## Ta2V3Nb (R-3m)
DFT-PBEsol results
c33: 292.6 GPa
c44: 56.82 GPa
free-carrier plasma energy averaged over all directions: 3.542 eV
ħω_p,ab: 3.293 eV
c-axis unscreened plasma energy: 3.994 eV
(ρλ)_avg over directions: 10.87 10⁻¹⁶ Ω m²

## ScAg₂F₅ (Immm, No. 71)
r2SCAN+D3(BJ)-ATM results
E_f: -2.70 eV/atom

## Ag₃NiMg₂ (R3̄m, No. 166), same cell size and shape as Mg₂NiCu₃
DFT-HSE06 results
lowest zone-center optical phonon frequency (negative if imaginary): -97.62 cm^-1

## Zn₂BeOTe₂ (P6₃mc, No. 186)
DFT-PBEsol results
remark: without LO-TO splitting
highest-frequency Γ mode without LO–TO splitting: 890 cm^-1

## trigonal Se, uniaxial [11̄00] strain of +0.75%
optB88-vdW results
remark: doubtful: it relaxed to a cell whose proportions differ from the given one's by over 8%
V/N: 27.0 Å^3/atom
expt.: unstrained Se (P3121): volume 26.10 Å³/atom (diffraction)

## Zn₅CdS₄Te₂ (Cm, No. 8)
DFT-HSE06 results
E_f: -0.77 eV/atom

## Mg4ZnSe5 (I4/m)
DFT-PBEsol results
GH: 43.51 GPa
isotropic Young's modulus in the Voigt–Reuss–Hill (VRH) scheme: 107.4 GPa
c11: 125.4 GPa
c12: 39.94 GPa
c13: 37.27 GPa

## ZnAg₂GeS₂Te₂ (Fmm2, No. 42)
PET-OMat-S (machine-learned potential) results
remark: without LO-TO splitting
highest-frequency Γ mode without LO–TO splitting: 289 cm^-1

## L21 AlRu₂Nb, uniaxial [001] strain of +0.8%
DFT-r2SCAN results
mean density of states in a window of roughly ±0.2 eV centred on EF: 0.044 states/eV per atom
strain energy Es: 1.033 meV atom⁻¹
applied uniaxial stress (σ > 0 for tension): 2.833 GPa

## Hf2SnS6 (P-3m1), at 0.5 GPa
rVV10 results
V/N: 22.7 Å^3/atom

## PdLi₂O₃ (C2/m, No. 12)
DFT-r2SCAN results
lowest zone-center optical phonon frequency (negative if imaginary): 186.3 cm^-1
average high-frequency dielectric constant: 6.040
orientationally averaged refractive index in the long-wavelength limit: 2.458

## Cs2Rb2BeAsP (R3m), +0.75% biaxial strain in the (0001) plane
r2SCAN+D3(BJ)-ATM results
strain energy Es: 0.471 meV atom⁻¹
mean biaxial stress (tension positive): 0.252 GPa

## B19 IrW, -0.8% (001) biaxial strain
DFT-PBEsol results
mean density of states in a window of roughly ±0.2 eV centred on EF: 0.616 states/eV per atom
mean Fermi velocity ⟨vF⟩: 5.851 10⁵ m/s
strain energy Es: 4.536 meV atom⁻¹
mean biaxial stress (tension positive): -6.127 GPa

## MgKN₃O₆ (R3, No. 146)
PBE0 results
theoretical Eg: 5.37 eV

## W₂TiCN₂ (P3m1, No. 156)
DFT-PBEsol results
lowest zone-center optical phonon frequency (negative if imaginary): 121.6 cm^-1

## La₃As₂Bi (P3̄m1, No. 164)
DFT-PBEsol results
mean density of states in a window of roughly ±0.2 eV centred on EF: 0.232 states/eV per atom

## A15 IrNb₃
MS2 results
mean density of states in a window of roughly ±0.2 eV centred on EF: 0.621 states/eV per atom

## Ta₂TiCN₂ (P3̄m1, No. 164)
DFT-PBEsol results
bulk modulus K: 325 GPa

## SnSSe (P3m1, No. 156)
rVV10 results
theoretical lowest direct band-gap energy E_dir: 0.577 eV

## Zn₂CdMgS₄ (I4̄2m, No. 121), uniaxial [110] strain of +0.75%
DFT-PBEsol results
static dielectric constant κ: 8.6

## RuLa₂KO₆ (C2/m, No. 12)
BLYP results
remark: not the ground state
highest spin magnetic moment among all atomic sites: 1.863 μB

## Ag₂Pd₂MgBa (P3̄m1, No. 164)
AM05 results
theoretical Eg: 0.00 eV

## Zr2S2SeTe (P3m1), +1.5% biaxial strain in the (0001) plane
r2SCAN+D3(BJ) results
mean density of states in a window of roughly ±0.2 eV centred on EF: 0.219 states/eV per atom
strain energy Es: 4.066 meV atom⁻¹
mean biaxial stress (tension positive): 1.823 GPa

## ZnRh₂Hf (Fm3̄m, No. 225)
DFT-HSE06 results
theoretical Eg: 0.00 eV

## LaLuO3 (Pmn21)
r2SCAN+D3(BJ)-ATM results
V/N: 13.8 Å^3/atom

## VCa₂O₃ (Immm, No. 71), uniaxial [010] strain of -0.8%
DFT-HSE06 results
maximum first-shell bond length around oxygen: 2.410 Å
average Poisson strain: 0.145 %

## Ti2Ru3Bi2 (R3m)
PET-MAD-S 1.6 (machine-learned potential) results
E_f: -0.27 eV/atom

## AgTiZr₂ (P4/mmm, No. 123), same cell size and shape as Zr₂TiCu
DFT-HSE06 results
remark: doubtful
mean Fermi velocity ⟨vF⟩: 3.340 10⁵ m/s

## ZnMg₃S₃Te (Pm, No. 6)
DFT-HSE06 results
E_f: -1.29 eV/atom

## In2GaAlP4 (P3m1), at 8 GPa
GAM results
V/N: 21.3 Å^3/atom

## ZnLiCsTe₂ (P3m1, No. 156)
mBJ+SOC results
direction-averaged hole mass mh (harmonic mean): 0.582 m0

## InGa₃AsSb₂P (Pm, No. 6)
PET-OMAD-S (machine-learned potential) results
E_f: -0.18 eV/atom